{"compound": "AuCu3-type In3Y", "space_group": "#221", "system": "without spin polarization", "method": "r2SCAN", "calculated band gap E_g [eV]": 0.00, "observed": "In3Y (L1_2, Pm-3m): band gap 0 eV (a metal, no gap)"}
{"compound": "PtBa2H6", "space_group": "#64", "method": "r2SCAN", "calculated band gap E_g [eV]": 2.10}
{"compound": "Cu3Nb2O8", "space_group": "P-1", "method": "HSE06", "calculated band gap E_g [eV]": 3.31, "observed": "Cu3Nb2O8 (P-1): band gap 2.5 eV (film, 145 nm, 295 K, UV-vis absorption edge)"}
{"compound": "ThMoTe2O9", "space_group": "C2/c", "method": "r2SCAN", "calculated band gap E_g [eV]": 3.58}
{"compound": "C6O3N6", "space_group": "P21", "method": "GW (G₀W₀@r²SCAN)", "calculated band gap E_g [eV]": 5.35}
{"compound": "CaAs3", "space_group": "#2", "method": "HSE06", "calculated band gap E_g [eV]": 0.00, "observed": "band gap 0.17 eV (triclinic CaP3-family structure, single crystal, magneto-infrared reflectivity)"}
{"compound": "V2LuO6", "space_group": "#12", "method": "HSE06", "calculated band gap E_g [eV]": 2.41}
{"compound": "Na2PtTe2", "space_group": "Cmc21", "method": "HSE06", "calculated band gap E_g [eV]": 1.42}
{"compound": "RuGe2", "space_group": "#12", "method": "r2SCAN", "calculated band gap E_g [eV]": 0.00}
{"compound": "agmantinite (SnMnAg2S4)", "method": "HSE06", "calculated band gap E_g [eV]": 1.78, "observed": "SnMnAg2S4 (monoclinic): band gap 2.0 eV"}
{"compound": "SnTl2As2Se6", "space_group": "#147", "method": "HSE06 with spin-orbit coupling", "calculated band gap E_g [eV]": 1.10, "observed": "band gap 1.08 eV (powder, diffuse reflectance)"}
{"compound": "Ga5CoLu", "space_group": "#123", "system": "without spin polarization", "method": "r2SCAN", "calculated band gap E_g [eV]": 0.00, "observed": "Ga5CoLu (P4/mmm): band gap 0 eV (a metal, no gap)"}
{"compound": "AlTaTiC", "space_group": "#186", "method": "r2SCAN", "calculated band gap E_g [eV]": 0.00}
{"compound": "α-germanium telluride", "space_group": "#160", "method": "HSE06", "calculated band gap E_g [eV]": 0.77, "observed": "optical gap 0.5 eV"}
{"compound": "AlAgTeSe", "space_group": "#9", "method": "HSE06", "calculated band gap E_g [eV]": 2.10}
{"compound": "FeCoPt2", "space_group": "P4/mmm", "method": "r2SCAN", "calculated band gap E_g [eV]": 0.00}
{"compound": "Zn2GeSiN4", "space_group": "#4", "method": "DD-RSH-CAM with spin-orbit coupling", "calculated band gap E_g [eV]": 4.76}
{"compound": "ScLiCs2Cl6", "space_group": "#166", "method": "r2SCAN", "calculated band gap E_g [eV]": 4.27}
{"compound": "MnKI3", "space_group": "#62", "method": "HSE06", "calculated band gap E_g [eV]": 3.72}
{"compound": "Na2SiTe4", "space_group": "#14", "method": "HSEsol", "calculated band gap E_g [eV]": 1.58}
{"compound": "SnHgCu2Te2Se2", "space_group": "#5", "method": "HSE06", "calculated band gap E_g [eV]": 0.36}
{"compound": "KRb2AsF6", "space_group": "#225", "method": "HSE06", "calculated band gap E_g [eV]": 5.91}
{"compound": "Ge3TeSe2", "space_group": "#156", "method": "HSE06", "calculated band gap E_g [eV]": 0.80}
{"compound": "wurtzite AlN", "space_group": "P63mc", "method": "r2SCAN", "calculated band gap E_g [eV]": 4.88, "observed": "band gap 6.02 eV (wurtzite, 298 K)"}